DFT results

Compound; Space group; Case; Functional; Remark; Result; measured
orthorhombic Mg2Rh3Si; Cmmm; neutral missing Mg atom (next to 6 Mg and 8 Rh), calculated in a cell of 36 atoms; r2SCAN; -; "mean outward shift of the defect site's first shell of neighbours -0.013 Å; largest shift of a host atom 0.075 Å"; -
orthorhombic MoSSe; Pmma; -; HSE06+D3(BJ); -; "calculated widest gap near the Fermi level 1.306 eV; calculated gap between filled and empty levels 1.306 eV"; MoSSe (P3m1): band gap = 1.96 eV (film, 1 layer, 13 K, scanning tunnelling spectroscopy)
tetragonal ScCo2BSi; I4mm; (100) surface plane, film thickness 7.2 Å; rev-vdW-DF2; -; work function 4.54 eV; -
β-Ge3N4; P63/m; Cu substituting for Ge, 1 in 18; MS0; doubtful: it includes the strain energy of another functional's geometry; substitution energy 4.87 eV; -
rhombohedral Sn2Si7C; R3m; neutral missing Sn atom (next to 3 C and 1 Si), calculated in a cell of 40 atoms; PBEsol; -; density of states within about 0.4 eV of the Fermi level 0.179 states/eV per atom; -
Mg3AgCu2; P4/mmm; (110) surface, 6.6 Å film; LDA; doubtful; density of states within about 0.2 eV of the Fermi level 0.452 states/eV per atom; -
VHf3TaS10; P3m1; neutral Hf interstitial, 45-atom cell; PBEsol+DMFT; -; "largest lasting moment of a d shell in the paramagnet 1.316 μB; largest instantaneous moment of a d shell 2.065 μB"; -
NiAgCu5; R3m; (11-20) surface, 6.5 Å film; PBEsol; -; "density of states within about 0.2 eV of the Fermi level 0.507 states/eV per atom; spin polarisation near the Fermi level -21.63 %; largest spin moment on one atom 0.466 μB"; -
tetragonal Zr2PtGa2; P4/mbm; neutral H at an interstitial site, 30-atom host supercell, chemical potentials taken from the elemental phases; PET-OMAD-S (machine-learned potential); -; formation energy -0.55 eV; -
pyrite-type SnO2; Pa-3; Y substituting for Sn, 1 in 8; r2SCAN; -; substitution energy -3.11 eV; -
rhombohedral Ba2Au3; R-3m; -; PET-OMAD-S (machine-learned potential); -; bulk modulus 34 GPa; -
BGO (Bi4Ge3O12); -; Si replacing Bi, site fraction 1/8; HSE06; -; "calculated widest gap near the Fermi level 2.903 eV; calculated gap between filled and empty levels 2.903 eV; net spin moment of the cell 1 μB; largest spin moment on one atom 0.160 μB"; undoped Bi4Ge3O12 (eulytite, I-43d): band gap = 4.1 eV (298 K, approximate value)
δ-LiAlO2; -; (110) surface plane, film thickness 9.6 Å; PBEsol; -; ionization potential 5.69 eV; -
trigonal InAl5P3Sb3; P3m1; neutral missing Sb atom (site 1 of 3), calculated in a cell of 48 atoms; HISS; doubtful; "net spin moment of the cell 0.500 μB; largest spin moment on one atom 0.052 μB"; -
trigonal Ti3Co2Cu; P-3m1; -; PBEsol; -; "transverse speed of sound in a polycrystal 2.620 km/s; elastic Debye temperature 373.5 K"; -
tetragonal Zr4TiIn3; I4/mmm; -; PET-OMAD-S (machine-learned potential); -; volume 20.8 Å³/atom; -
tetragonal Rh3Ni; I4/mmm; (100) surface plane, film thickness 7.4 Å; r2SCAN; -; "density of states within about 0.2 eV of the Fermi level 1.335 states/eV per atom; spin polarisation near the Fermi level -26.11 %; largest spin moment on one atom 1.032 μB"; -
tetragonal CrAl8; I4/mmm; -; HSE06; -; "density of states within about 0.2 eV of the Fermi level 0.394 states/eV per atom; spin polarisation near the Fermi level 6.94 %; largest spin moment on one atom 3.612 μB"; -
tetragonal Zr2N2O; I4/mmm; (101) surface plane, film thickness 11.3 Å; r2SCAN+D3(BJ)-ATM+SOC; -; ionization potential 5.06 eV; -
SrCaZn2Si2; P-3m1; neutral Ca-on-Zn antisite, 24-atom cell, from the pure elements; r2SCAN; -; formation energy 1.88 eV; -
trigonal HfZrN; P3m1; -; r2SCAN; -; "density of states within about 0.2 eV of the Fermi level 0.794 states/eV per atom; mean Fermi velocity 2.991 10⁵ m/s"; -
tetragonal Sr2Pd; I4/mcm; (101) surface plane, film thickness 7.6 Å; LDA; doubtful: the cell's symmetry or starting geometry may have kept it from a lower structure; surface energy 0.75 J/m2; -
tetragonal La2PdNi3As4; P-4m2; neutral missing La atom, 30-atom host supercell, chemical potentials taken from the elemental phases; HSE06; doubtful: it includes the strain energy of another functional's geometry; formation energy 5.32 eV; -
CsKLi2TiSe4; P2; -; LDA; -; calculated band gap 1.87 eV; -